Simulation summary

hcp rhodium in P6_3/mmc
functional: SevenNet-0 (machine-learned potential)
volume: 14 Å³ per atom
experimental value: Rh (Fm-3m): volume = 13.75 Å³/atom (diffraction)

tetragonal TiWCo6 in P4/mmm
functional: DFT (PBE)
volume: 11 Å³ per atom

dhcp aluminum, +3% equibiaxial strain in (0001)
functional: PET-OMat-S (machine-learned potential)
volume: 17 Å³ per atom
experimental value: unstrained Al (Fm-3m): volume = 16.41 Å³/atom (diffraction)

rhombohedral SrTiO3 (strontium titanate) in R3m
functional: CHGNet 0.3.0 (machine-learned potential)
volume: 12 Å³ per atom
experimental value: SrTiO3 (Pm-3m): volume = 11.91 Å³/atom (diffraction)

orthorhombic TaNbS5 in Amm2
functional: DFT (PBE)
volume: 25 Å³ per atom

hexagonal W3MoS8 in P-6m2
functional: CHGNet 0.3.0+D3(BJ) (machine-learned potential)
volume: 18 Å³ per atom

rutile vanadium dioxide in P4_2/mnm
functional: DFT (PBE)
volume: 10 Å³ per atom
experimental value: volume = 9.77 Å³/atom (diffraction)

HfTiMo2CN3 in P3m1, +1.2% uniaxial strain along [1-100]
functional: DFT (PBE)
volume: 11 Å³ per atom

cubic HfV in Pm-3m
functional: MACE-MPA-0 (machine-learned potential)
remark: not the ground state
volume: 18 Å³ per atom

orthorhombic tridymite (silica) in C222_1, -1% [001] uniaxial strain
functional: DFT (PBE)
volume: 16 Å³ per atom
experimental value: unstrained SiO2 (C2221): volume = 15.08 Å³/atom (diffraction)

BPO4 in P1
functional: MACE-MPA-0 (machine-learned potential)
volume: 11 Å³ per atom
experimental value: BPO4 (P3121): volume = 9.48 Å³/atom (diffraction)

trigonal ZrTa2N3 in P-3m1
functional: DFT (PBE)
volume: 11 Å³ per atom

tetragonal CsTiICl2 in P4/mmm, -0.75% [100] uniaxial strain
functional: revPBE
volume: 34 Å³ per atom

Ga2PAs in P-4m2
functional: r2SCAN meta-GGA
volume: 21 Å³ per atom

rhombohedral Zn5In in R32
functional: DFT (PBE)
volume: 18 Å³ per atom

1T-SnSe2 in P-3m1
functional: LDA+SOC
volume: 25 Å³ per atom
experimental value: volume = 25.64 Å³/atom (diffraction)

trigonal Se in P3221
functional: r2SCAN+rVV10
volume: 27 Å³ per atom
experimental value: volume = 27.10 Å³/atom (diffraction)

rocksalt zirconium monoarsenide, +1.5% equibiaxial strain in (001)
functional: PET-OMAD-S (machine-learned potential)
volume: 20 Å³ per atom
experimental value: unstrained ZrAs (P63/mmc): volume = 20.16 Å³/atom (diffraction)

HfZr2SiO8 in Amm2
functional: DFT (PBEsol)
volume: 11 Å³ per atom

orthorhombic Ba3HfTi2O9 in Pmm2
functional: PET-OMat-S (machine-learned potential)
volume: 14 Å³ per atom

trigonal SnSi5C6 in P3m1, pressurized to 1.5 GPa
functional: DFT (PBE)
volume: 11 Å³ per atom

orthorhombic CsAuO2 in Cmcm
functional: DFT (PBEsol)
volume: 24 Å³ per atom

zincblende gallium nitride, pressurized to 6 GPa
functional: DFT (PBEsol)
volume: 11 Å³ per atom
experimental value: GaN (P63mc) at ambient pressure: volume = 11.52 Å³/atom (diffraction)

tetragonal Pb2SnTiO6 in P4/mmm
functional: DFT (PBE)
volume: 13 Å³ per atom

Pt2Co2GeSi3 in Pm
functional: PET-MAD-S 1.6 (machine-learned potential)
volume: 14 Å³ per atom

trigonal CuIn2 in P-3m1, pressurized to 4 GPa
functional: r2SCAN meta-GGA
volume: 19 Å³ per atom

tetragonal AgCuGa2Se4 in I-4, -0.75% [110] uniaxial strain
functional: MACE-MPA-0 (machine-learned potential)
volume: 24 Å³ per atom

orthorhombic Pb2SnS2Te in Imm2
functional: DFT (PBEsol)
volume: 28 Å³ per atom

LuAlTiO5 in Amm2, at 6 GPa
functional: DFT (PBEsol)
volume: 12 Å³ per atom

monoclinic AgGaSeTe in Cm, -2.4% [001] uniaxial strain
functional: DFT-LDA
volume: 22 Å³ per atom

cubic TlBi in Pm-3m
functional: r2SCAN meta-GGA
volume: 31 Å³ per atom

beta-Pd3Mg
functional: DFT (PBE)
volume: 16 Å³ per atom